DFT results

Formula; Symmetry; Case; experimental value; Theory; Remark; Result
LiCo2AlO4 (lithium cobalt aluminum oxide); C2/m, monoclinic; -; -; MACE-MPA-0 (machine-learned potential); without LO-TO splitting; top optical phonon 567 cm⁻¹
TiSi3C4; P-4m2, tetragonal; under uniaxial strain of +1.2% in the [001] direction; -; GFN1-xTB (tight binding); -; "energy relative to the unstrained cell 0.904 meV/atom; uniaxial stress, positive in tension 2.152 GPa"
EuMoB3 (europium molybdenum boride); P2_1/m, monoclinic; -; -; PBE+U; -; largest spin moment on one atom 6.710 μB
Sr2ScNbO6; I4/m; -1.5% uniaxial strain along [100]; -; r2SCAN; -; "lattice constant c 8.201 Å; density 5.205 g/cm³; mean distance to the nearest neighbour 2.117 Å; shortest distance from Sr to its first shell of neighbours 2.598 Å; longest distance from Sr to its first shell of neighbours 2.848 Å; mean transverse strain 0.366 %"
CsNaCl2; Cmcm; -; -; SCAN; -; mean electron mass 0.43 electron masses
NiSi; P213; on the lattice of RuSi; NiSi (Pnma): Young's modulus = 132 GPa (average in polycrystalline thin film); MACE-MPA-0 (machine-learned potential); -; "shear modulus (Hill average) 19.46 GPa; Young's modulus (Hill average) 52.86 GPa; elastic constant C11 74.62 GPa; elastic constant C12 56.01 GPa; elastic constant C44 31.72 GPa; Poisson's ratio (Hill average) 0.358"
Ni-Cu compound NiCu; P-6m2, hexagonal; -; -; SCAN; -; volume 11 Å³ per atom
CuAu-ordered GaInSb2; P-4m2; -; -; PBE+D3(BJ); -; volume 32 Å³ per atom
Pd-Au-Ag compound Pd2AuAg; Fm-3m, cubic; -; -; LDA; -; calculated band gap 0.0 eV
cubic perovskite cesium lead trifluoride; -; -; volume = 21.77 Å³/atom (diffraction); PBE; -; volume 24 Å³ per atom
In2SeS; P-6m2, hexagonal; -2% biaxial strain parallel to (0001); -; r2SCAN+rVV10; -; "hole mass (harmonic mean over directions) 0.333 m_e; energy relative to the unstrained cell 6.682 meV/atom; mean in-plane stress, positive in tension -1.966 GPa"
Li-In compound Li3In; Fm-3m, cubic; under uniaxial strain of +1.5% in the [110] direction; -; PBE; -; "density 3.046 g/cm³; mean distance to the nearest neighbour 2.875 Å; shortest distance from In to its first shell of neighbours 2.878 Å; longest distance from In to its first shell of neighbours 2.893 Å; mean transverse strain -0.355 %"
Ni3In2S2 (nickel indium sulfide); R-3m, rhombohedral; -; -; r2SCAN; -; density of states within about 0.2 eV of the Fermi level 0.411 states/eV per atom
C16 NiZr2; -; +3% biaxial strain parallel to (001), zero out-of-plane strain; -; EAM (force field); -; "energy relative to the unstrained cell 24.50 meV/atom; mean in-plane stress, positive in tension 6.765 GPa"
Fe2P-type Pt2Ge; P-62m, hexagonal; -; -; revPBE; -; density of states within about 0.2 eV of the Fermi level 0.222 states/eV per atom
TiZrS2Se2; P3m1, trigonal; -; -; LDA; doubtful; "shear modulus (Hill average) 25.97 GPa; Young's modulus (Hill average) 65.52 GPa; elastic constant C11 122.9 GPa; elastic constant C12 30.33 GPa; elastic constant C13 18.16 GPa; elastic constant C33 60.34 GPa"